First-principles data

crystal, symmetry, case, theory, remark, E_f [eV atom⁻¹], measured
KLaHfTiO6, Pm, 1:1 superlattice, SevenNet-0+D3(BJ) (machine-learned potential), -, -3.29, -
YScN2, R-3m, -, LDA, -, -2.16, -
MgZnCd2O4, P-4m2, 1:1 superlattice, WC, -, -1.58, -
SbAsFeGaO6, R3, 1 + 1 superlattice, PBE, not the ground state, -1.29, -
LaBiTe2F2, P3m1, 1 + 1 superlattice, PBEsol, -, -1.79, -
H2CaCdO2Cl2, P3m1, 2:2 superlattice, PBEsol, doubtful: it includes the strain energy of another functional's geometry, -1.67, -
LaNiC2, Amm2, -, r2SCAN+rVV10, -, -0.39, -
L10 PtFe, P4/mmm, -, RPBE, doubtful: it includes the strain energy of another functional's geometry, -0.25, "formation enthalpy -45.9 kJ/mol, or -0.238 eV per atom (give or take 0.02)"